| formula | symmetry | system | functional | remark | result | experiment |
|---|---|---|---|---|---|---|
| LuEu2Rh3Si8 | Immm | - | PBE+U | - | cell volume per atom 17 Å^3/atom | - |
| K4PtNi | R-3m | +1% [1-100] uniaxial strain | PET-OMat-S (machine-learned potential) | - | strain energy Es 0.095 meV/atom; longitudinal stress in uniaxial tension (+) or compression (−) 0.076 GPa | - |
| Sr2SnS4 | Ama2 | (010)-plane biaxial strain: +2.4% | mBJ | - | electron band mass 0.84 m0 | - |
| Li3Ga | Fm-3m | - | PBE+D3 | - | density of states N(E) averaged over approximately EF ± 0.2 eV 0.383 states/eV per atom; Fermi velocity averaged over the Fermi surface 8.278 10⁵ m/s; Voigt–Reuss–Hill shear modulus 17.40 GPa; isotropic Young's modulus in the Voigt–Reuss–Hill (VRH) scheme 43.26 GPa; c11 36.05 GPa; c12 24.08 GPa | - |
| L12 Fe3Ge | - | - | DFT (r2SCAN) | - | density of states N(E) averaged over approximately EF ± 0.2 eV 0.394 states/eV per atom; Fermi velocity averaged over the Fermi surface 5.313 10⁵ m/s; spin polarisation of the electronic states near the Fermi level 6.45 %; maximum spin magnetic moment on a single atom 2.711 μB | ordered moment 2.2 μB (for Fe, magnetization and Mossbauer spectroscopy) |
| GeZr2O6 | C2 | - | DFT (PBEsol) | doubtful | hole effective mass mh* harmonically averaged over directions 3.572 m0 | - |
| In5AlSb2As4 | Pmm2 | - | SevenNet-l3i5 (machine-learned potential) | - | B0 47 GPa | - |
| Co2RhNiP2 | P-62m | -1% [0001] uniaxial strain | DFT (PBE) | - | cell parameter a 6.046 Å; c-axis length 6.615 Å; crystal density 8.120 g cm⁻³; ⟨dNN⟩ 2.278 Å; shortest Rh nearest-neighbour distance 2.231 Å; distance from Rh to its farthest first-shell neighbor 2.379 Å | - |
| α-cristobalite SiO2 | P4_12_12 | - | DFT (PBEsol) | doubtful: it includes the strain energy of another functional's geometry | energy relative to the P213 phase -9.32 meV/atom | - |
| C2Si | Imm2 | - | HSE06@PBE | - | calculated E_gap 2.1 eV | - |
| BaCaHf2O6 | P4/mmm | - | DFT (PBEsol) | - | calculated E_gap 3.6 eV | - |
| Zn2SeTe | P3m1 | - | PET-OMat-S (machine-learned potential) | - | B0 47 GPa | - |